Calculated properties

[MS2] bismuthinite (bismuth sulphide): rigidity modulus μ of the isotropic aggregate = 17.0 GPa, isotropic modulus of elasticity E = 43.1 GPa, orientation-averaged Poisson's ratio = 0.265, elastic stiffness constant C11 = 33.1 GPa, elastic stiffness constant C12 = 18.7 GPa, elastic stiffness constant C13 = 14.4 GPa; vs lab value: Young's modulus = 41.5 GPa
[BLYP] wurtzite aluminium nitride [P6₃mc]: rigidity modulus μ of the isotropic aggregate = 128 GPa, isotropic modulus of elasticity E = 312 GPa, orientation-averaged Poisson's ratio = 0.220, elastic stiffness constant C11 = 376 GPa, elastic stiffness constant C12 = 114 GPa, elastic stiffness constant C13 = 82.8 GPa; vs lab value: shear modulus = 135 GPa (isotropic average of measured elastic constants), Young's modulus = 308 GPa (298 K), Poisson's ratio = 0.26, C11 = 410 GPa (wurtzite, 300 K), C12 = 140 GPa, C13 = 100 GPa
[HSE06+D3] rhombohedral Bi2Se3 [R-3m]: rigidity modulus μ of the isotropic aggregate = 26.7 GPa, isotropic modulus of elasticity E = 67.1 GPa, orientation-averaged Poisson's ratio = 0.256, elastic stiffness constant C11 = 98.2 GPa, elastic stiffness constant C12 = 27.3 GPa, elastic stiffness constant C13 = 29.9 GPa; vs lab value: Bi2Se3 (R-3m): Young's modulus = 58.6 GPa (film, polycrystalline, (00l)-textured, nanoindentation)
[r²SCAN0] β1-trinickel silicide: rigidity modulus μ of the isotropic aggregate = 128 GPa, isotropic modulus of elasticity E = 332 GPa, orientation-averaged Poisson's ratio = 0.296, elastic stiffness constant C11 = 376 GPa, elastic stiffness constant C12 = 218 GPa, elastic stiffness constant C13 = 218 GPa; vs lab value: Young's modulus = 139.3 GPa